Computed values

compound & symmetry & case & method & computed band gap [eV] & expt. \\
\hline
Ta$_2$ZrC & Cmmm, No. 65 & - & LDA & 0.00 & - \\
YAlCl6 & C2 & +2% biaxial strain in the (001) plane, other dimensions held & HSE06+D3 & 5.86 & - \\
Al$_5$Pt$_4$Ta & P4/mmm, No. 123 & - & HSE12s & 0.00 & - \\
VBaO$_2$H & P4/mmm, No. 123 & on the lattice of SrVO2H & r2SCAN & 0.28 & - \\
Al$_3$Ga$_2$AsSb$_4$ & Cm, No. 8 & +2% uniaxial strain along [010] & HSE06 & 1.05 & - \\
SrHOI & P6$_3$mc, No. 186 & - & HSE06 & 4.59 & - \\
ZnSe & I-43m & - & evGW0@r2SCAN & 3.25 & ZnSe (F-43m): band gap = 2.6 eV (0 K) \\
C7H10O5 & P21 & - & MS-PBEl & 4.99 & - \\
CTe$_2$ & P4$_2$/mnm, No. 136 & - & HSE06+D3(BJ) & 1.22 & - \\
MgCaRb$_2$Sb$_2$ & P$\bar{4}$m2, No. 115 & - & SCAN0 & 2.65 & - \\
In$_6$P$_4$SbAs & C222, No. 21 & - & vdW-DF-C09 & 0.00 & - \\
MnRh5Co2 & I4/mmm & - & PBEsol & 0.00 & - \\
Mg$_2$TaTi$_3$C$_2$ & P3m1, No. 156 & - & HISS+SOC & 0.00 & - \\
EuBa$_2$Sb$_2$ & P$\bar{3}$m1, No. 164 & - & EV93 & 0.00 & - \\
C12H18As2O5 & P1 & at 1.5 GPa & CAM-B3LYP & 4.32 & - \\
Cd$_7$STe$_6$ & I$\bar{4}$m2, No. 119 & on the lattice of Hg7STe6 & r2SCAN & 1.05 & - \\
PbHg2SnS4 & Pmmm & - & optPBE-vdW & 0.00 & - \\
Sn$_2$GeSiP$_4$ & I$\bar{4}$, No. 82 & - & SCAN+rVV10 & 0.00 & - \\
Ga$_2$PdLa & Cmcm, No. 63 & - & r2SCAN & 0.00 & - \\
SeO$_2$ & Aea2, No. 41 & - & DD-PBE0 & 3.15 & - \\
Ta & Fd$\bar{3}$m, No. 227 & - & HSE06 & 0.00 & Ta (Im-3m): band gap = 0 eV (a metal, no gap) \\
thortveitite-type Sc$_2$Ge$_2$O$_7$ & C2/m, No. 12 & at 6 GPa & r2SCAN & 5.26 & - \\
InCu$_3$PbS$_4$ & Ama2, No. 40 & - & HSE06 & 1.80 & - \\
CH6F6N3As & R-3m & at 4.5 GPa & B3LYP & 4.99 & - \\